DFT results

Crystal & Symmetry & Case & Functional & Remark & Mean atomic volume [Å^3/atom] & experiment \\
\hline
orthorhombic aluminum tungstate & - & - & r²SCAN & - & 15 & - \\
pseudobrookite-type magnesium dititanate & - & - & PET-OMATPES (a learned potential that was trained on r2SCAN), at its own relaxed structure and not DFT's & - & 11 & volume = 11.37 Å³/atom (diffraction) \\
Sr2ZnSn2OS6 & P-421m & - & MS2 & - & 25 & - \\
B2 NiGa & #221 & - & AM05 & - & 12 & volume = 12.09 Å³/atom (diffraction) \\
stephanite (Ag5SbS4) & - & - & optB88-vdW & - & 21 & volume = 20.80 Å³/atom (diffraction) \\
InCl3 & C2/m & - & LAK & - & 27 & - \\
chalcopyrite cadmium tin phosphide & #122 & - & HSE06+D3 & - & 24 & - \\
InI & Cmcm & - & HSE & - & 39 & volume = 37.20 Å³/atom (diffraction) \\
Ag2PdO2 & Immm & - & GGA-PBE & - & 14 & volume = 13.56 Å³/atom (diffraction) \\
magnesium ferrite (MgFe2O4) & #74 & - & r2SCAN+U & - & 10 & MgFe2O4 (P4122): volume = 9.98 Å³/atom (diffraction) \\
tantalum trichloride (TaCl3) & #12 & - & PET-OMATPES (a learned potential that was trained on r2SCAN), at its own relaxed structure and not DFT's & - & 24 & TaCl3 (Fd-3m): volume = 41.17 Å³/atom (diffraction) \\
scheelite-type barium molybdate & #88 & - & GGA-PBEsol & - & 16 & volume = 16.67 Å³/atom (298 K, diffraction) \\
lithium trihydrogen selenite (Li(H2SeO3)(HSeO3)) & #7 & - & BLYP & it relaxed far from the starting structure & 13 & volume = 10.77 Å³/atom (diffraction) \\
rocksalt thulium monotelluride & - & 4f electrons not frozen in the core & PBE0 & - & 33 & volume = 31.82 Å³/atom (diffraction) \\
sphene (calcium titanium silicate) & #15 & - & HSE06+D3 & - & 11 & volume = 12.44 Å³/atom (diffraction) \\
LuNiC2 & Amm2 & - & RPBE & - & 12 & - \\